Calculated properties

At the DFT (LDA) level, cubic SrTiO3 (Pm-3m) (remark: doubtful) shows a lowest optical-branch frequency at the BZ center (negative for an imaginary mode) of 64.98 cm-1.
At the DFT-PBE level, PtSn₄ (Ccce) shows a volume of 25.2 Å3/atom. As measured, it has a volume of 23.39 Å³/atom (diffraction).
According to DFT-PBEsol, PdAuSn₈ (C222) (ε_biax = +0.8% in the (010) plane) (remark: doubtful) has a strain energy of 0.881 meV/atom.
At the PET-OMat-S (machine-learned potential) level, SrBaRu₂O₆ (Fm3̄m) shows a vL (polycrystal) of 6.006 km/s, an aggregate shear-wave velocity VS of 3.162 km/s and a Debye temperature from elastic constants of 448.6 K.
According to DFT-PBE, ZnAl6SnN8 (Pm) has a hole effective mass (harmonic mean over directions) of 0.738 m_0.
At the DFT (LDA) level, GeSb₂O₆ (P3̄1m) (remark: without LO-TO splitting) shows a maximum zone-center phonon frequency (no LO-TO splitting) of 607 cm-1.
According to DFT-PBE, a sheet of WS2 (-1.5% uniaxial strain in its plane, at right angles to a shortest lattice vector) has an electron work function of 5.61 eV.
At the revPBE level, KCu₄Se₃ (P4/mmm) shows a ΔHf of -0.34 eV per atom.